Calculated properties

crystal	space group	case	theory	remark	volume [Å³ per atom]	expt.
Sc2Ag3	I4/mmm	-	PBEsol	-	19	-
MgHg2ZnSe4	R3m	-	LDA	-	26	-
Nb8Te3Se	I4mm	-	r2SCAN+D3(BJ)	-	21	-
Ca3Ag2	Immm	-	HISS	-	31	-
Ta2PtAl3	P63/mmc	-	EAM (force field)	doubtful: it relaxed to a cell whose proportions differ from the given one's by over 8%	17	-
ruthenium (Ru)	-	uniaxial strain ε = -3% along [11-20]	EAM (force field)	-	13	unstrained Ru (P63/mmc): volume 13.57 Å³/atom (diffraction)
Al2ZnGeO6	R3	-	r²SCAN	-	9	-
stannite Cu2CdGeTe4	-	uniaxial strain ε = +0.8% along [001]	r2SCAN+D3(BJ)-ATM	-	28	-